We ran PBE+D3(BJ) on zinc germanium nitride (ZnGeN$_2$) (P$\bar{6}$m2) and found that its density of states within about 0.2 eV of the Fermi level is 0.387 states/eV per atom and its mean Fermi velocity is 3.403 10⁵ m/s.

When MoWO$_5$ (I4mm) (under 9 GPa pressure) is calculated with rev-vdW-DF2+U, the density of states within about 0.2 eV of the Fermi level is 0.420 states/eV per atom.

We ran HSE06 hybrid DFT on MgCdZnO3 (P-3m1) and found that its computed band gap is 2.6 eV.

We ran GGA-PBE on Ru2GeSi (P21) (-1.5% uniaxial strain along [010]) and found that its longest distance from Ge to its first shell of neighbours is 3.051 Å and its mean transverse strain is 0.553 %.

We ran PET-OMat-S (machine-learned potential) on Zr2Ti3N5 (R-3m) (at 6 GPa) and found that its volume is 10 Å³/atom.

When PtAl$_4$ (Ccce) is calculated with PET-OMat-S (machine-learned potential), the volume is 18 Å³/atom.

We ran GGA-PBEsol on AuCu3-type LaBi$_3$ and found that its volume is 30 Å³/atom.

We ran GGA-PBEsol on MgBiVO$_5$ (P2$_1$/c) (biaxially strained by +2.4% in the (001) plane) and found that its longest distance from V to its first shell of neighbours is 1.739 Å and its strain normal to the (001) plane is -2.054 %.

When AuIn2 (Fm-3m) is calculated with GGA-PBE, the elastic constant C44 is 19.11 GPa.

We ran GGA-PBEsol on lithium iridate (Li$_2$IrO$_3$) (C2/m) (+3% [001] uniaxial strain) (remark: doubtful: the gap is so narrow that the bands may be crossed or inverted) and found that its computed band gap is 0.1 eV.

When TaNbC2 (P-6) is calculated with r2SCAN meta-GGA, the density of states within about 0.4 eV of the Fermi level is 0.459 states/eV per atom.

We ran DFT-LDA on Sn$_4$S$_7$Se (Cm) and found that its computed band gap is 0.8 eV.

We ran EAM (force field) on WMo$_3$ (Cmmm) (ε = -4.5% along [010], all other strain components zero) and found that its lowest optical phonon at the zone centre (negative if imaginary) is 97.35 cm⁻¹.

When CsBaInP$_2$ (P$\bar{4}$m2) is calculated with DFT-LDA, the volume is 39 Å³/atom.

When Sb2Se3 (Pnma) (-1.5% uniaxial strain along [010]) is calculated with PBE+D3, the volume is 28 Å³/atom. When unstrained Sb2Se3 (Pnma) is measured, the volume is 27.09 Å³/atom (diffraction).

We ran PBE+U on ScVBi$_2$O$_6$ (C2/c) and found that its volume is 14 Å³/atom.